DFT results

* (11-20) alpha-GeTe surface [R3m, no. 160], 6.3 Å thick: HSE06@PBE electron affinity 4.16 eV [experiment: GeTe (R3m): electron affinity = 4.2 eV (2e+20 carriers per cm³, from Al-Al2O3-GeTe junction, tunnelling)]
* Cu2CdSnTe2S2 [Fmm2, no. 42]: PBE+D3 (remark: doubtful: it includes the strain energy of another functional's geometry) energy of mixing from Cu2CdSnTe4 and Cu2CdSnS4 in the I-42m structure 39.66 meV/atom
* wurtzite BP [P63mc, no. 186]: SevenNet-0+D3(BJ) (machine-learned potential) volume 11.4 Å³ per atom [experiment: BP (F-43m): volume = 11.77 Å³/atom (diffraction)]
* La2Pt3AuSn3Si [P1, no. 1]: DFT-PBEsol density of states within about 0.4 eV of the Fermi level 0.489 states/eV per atom, energy of mixing from La2Pt3AuSi4 and La2Pt3AuSn4 in the C2 structure 22.39 meV/atom
* (010) TiTa surface [Cmmm, no. 65], 13.7 Å thick: optB88-vdW (remark: doubtful: it includes the strain energy of another functional's geometry) surface energy 2.18 J/m²
* (11-20) Cd2Zn3S3Se2 surface [R3m, no. 160], 5.9 Å thick: DFT (LDA) ionization potential 6.15 eV
* MgZn4S5 [R3m, no. 160]: DFT-PBE hole mass (harmonic mean over directions) 0.477 m_e
* OsRu3B8 [Amm2, no. 38], substitutional manganese on the ruthenium site (MnRu) (site 2 of 2), 1 in every 9 substituted: DFT (LDA) substitution energy -0.46 eV
* (11-20) Li2CdZnP2 surface [R3m, no. 160], 6.3 Å thick: PBE0@PBE calculated smallest direct gap 2.303 eV
* CsRbI2, (11-20) surface slab, parent-cubic {110} orientation, thickness of about 11 Å, with replacement of the outermost rubidium by sodium: DFT (LDA) ionization potential 5.59 eV
* calcite-type FeBO3 [R-3c, no. 167], neutral native oxygen interstitial (O_i), 40-atom cell, μ_i = μ_i(pure element): DFT-r2SCAN defect formation energy 3.04 eV
* (100) VTiO4 surface [Cmmm, no. 65], 13.0 Å thick: DFT-PBE mean distance to the nearest neighbour 1.845 Å, distance between the film's outermost nuclei 12.80 Å, shortest distance between two atoms 1.749 Å